Compound, Space group, Theory, Remark, Calculated band-gap energy [eV], observed
MgPtSi6, R-3, r2SCAN meta-GGA, -, 0.06, -
As3Ga2In, I-4m2, HSE06 hybrid DFT, -, 0.91, -
BaGe2Te5, I-42m, G0W0 with spin-orbit coupling, -, 1.71, -
Li3CrF6, R3, r2SCAN+U, -, 4.24, -
β-OPb, Pbcm, HSE06 hybrid DFT, -, 3.05, "band gap 2.8 eV (massicot (β), approximate value)"
Ga2In6S7Se, R3m, DD-r2SCANH with spin-orbit coupling, -, 2.15, -
As2CoFe2P4, P-1, HSE06 hybrid DFT, -, 1.37, -
tetragonal InLiO2, -, HSE06 hybrid DFT, -, 3.39, "band gap 4.0 eV (tetragonal, powder, UV-vis diffuse reflectance)"
NaCaTmS3, C2/m, r2SCAN+rVV10, 4f levels left out, 2.69, -
half-Heusler AsMnNi, -, r2SCAN meta-GGA, -, 0.00, -
As7Cd4CeLiMgSr3, R3m, r2SCAN meta-GGA, -, 0.00, -
AsCa4Li2O2Sb, P4/mmm, r2SCAN+rVV10, -, 0.75, -
NaPSr, P-62m, DD-RSH-CAM with spin-orbit coupling, -, 2.27, -
chalcopyrite CdGeP2, I-42d, HSE06 hybrid DFT, -, 1.67, "band gap 1.72 eV (chalcopyrite, 298 K, direct)"
PSi, C2/m, GW (G0W0 from r2SCAN), -, 1.04, PSi (Cmc21): band gap 1.71 eV
Nb3O6Ti, P6322, r2SCAN+U, -, 0.67, -
InO6Sb3, P21/c, r2SCAN+rVV10, -, 1.90, -
Mo3Re3Tc2Zr4, P-6m2, r2SCAN meta-GGA, -, 0.00, -
As4CdGa2Si, I-42m, HSE06 hybrid DFT, -, 1.25, -
Ag2CdGeS4, Pmn21, HSEsol, -, 1.71, Ag2CdGeS4 (orthorhombic): band gap 2.32 eV
IrLa2O6, P21/c, HSE06 hybrid DFT, -, 2.00, -
Al8Hf3N12, P31m, r2SCAN meta-GGA, -, 1.97, -
Be2CsI6Li, P1, GW (G0W0 from r2SCAN), -, 6.22, -
Ga2La2O8PbSr, P21, r2SCAN meta-GGA, -, 4.15, -